NiPS (space group P2₁3) by r2SCAN => minimum plasma energy ħω_p over all directions 2.90 eV, highest Drude plasma frequency along any direction 2.90 eV, r.m.s. velocity on the Fermi surface 2.96 10⁵ m/s, resistivity scaling figure of merit ρ0 × λ 19.4 10⁻¹⁶ Ω m², minimum ρλ over the transport axes 19.4 10⁻¹⁶ Ω m², resistivity–mean free path product along the least favorable axis 19.4 10⁻¹⁶ Ω m²
lanthanum scandium antimonide LaScSb (space group I4/mmm) by r2SCAN => calculated density 5.83 g/cm^3, energy relative to competing phases -16 meV atom⁻¹, cohesive energy (E_coh) 4.54 eV/atom, electronic DOS g(EF) 0.66 per eV per atom
Th2SbN2 (space group I4/mmm) by r2SCAN+rVV10 => ΔHf -1.8 eV/atom
K2Ta2WO9 (space group P3) by r2SCAN => volume 13 Å3/atom
alpha-PrB₃O₆ by r2SCAN => calculated density 4.33 g/cm^3, energy relative to competing phases -1 meV atom⁻¹
AgCdScI6 (space group P312) by r2SCAN+rVV10 => electron effective mass 0.54 m₀
CsK₂As₆P₅ (space group P1) by r2SCAN => theoretical lowest direct bandgap 1.92 eV
B20 RhGe by r2SCAN => ΔHf -0.5 eV/atom; vs expt.: RhGe (Pnma): formation enthalpy -113.8 kJ/mol (direct synthesis calorimetry)
yttrium gold oxide YAuO₂ (space group R3̄m) by HSE06, of the electrons alone, at long wavelengths => linear birefringence 0.111, refractive index 2.176
FeP4 (space group P21/c) by PBE => electron effective mass 1.01 m₀
sodium silver antimonide Na₃Ag₃Sb₂ (space group R3̄m), gap: HSE06, wavelength: 589, thickness: 500 by PBE => theoretical EP at the smallest direct gap 4.33 eV
sodium hafnium selenide NaHfSe₂ (space group R3̄m) by r2SCAN+rVV10 => net magnetic moment μ 0.0 μ_B/atom
cadmium iodide CdI (space group P3̄m1) by HSE06 => theoretical lowest direct bandgap 2.46 eV
BaSc₂Si₃O₁₀ (space group P2₁/m) by r2SCAN => static dielectric constant ε0 10
cesium sodium rhodium chloride Cs₂NaRhCl₆ (space group Fm3̄m) by r2SCAN+rVV10 => theoretical energy band gap 1.7 eV
potassium lithium copper telluride K₂LiCuTe₂ (space group P4̄m2) by r2SCAN+rVV10 => ΔHf -0.9 eV/atom
calcium ruthenium phosphide CaRu₂P₂ (space group I4/mmm) by PET-OMAD, Reuss's bound at 300 K, on a structure that the potential relaxed and DFT didn't => KR (300 K, MLIP) 81.9 GPa
magnesium beryllium fluoride MgBe₂F₆ (space group P1) by HSE06 => theoretical energy band gap 9.8 eV
cerium cobalt nickel boride CeCo₆Ni₆B₆ (space group R3̄m) by r2SCAN => calculated density 7.96 g/cm^3, energy relative to competing phases 18 meV atom⁻¹, cohesive energy (E_coh) 5.43 eV/atom, electronic DOS g(EF) 0.79 per eV per atom
Cs2LaYS4 (space group R-3m) by r2SCAN => theoretical energy band gap 2.7 eV
half-Heusler MgCuSb (space group F-43m) by linear response in PBEsol => total EPC strength 0.13
LiSbP₂Se₆ (space group P3̄1c) by r2SCAN+rVV10 => calculated density 4.41 g/cm^3, energy relative to competing phases -20 meV atom⁻¹, cohesive energy (E_coh) 3.18 eV/atom
Cs4(N3)3Br (space group P4/mbm) by HSE06 => theoretical lowest direct bandgap 5.31 eV
Na₃MoO₃N (space group Cm) by HSE06 => theoretical lowest direct bandgap 4.98 eV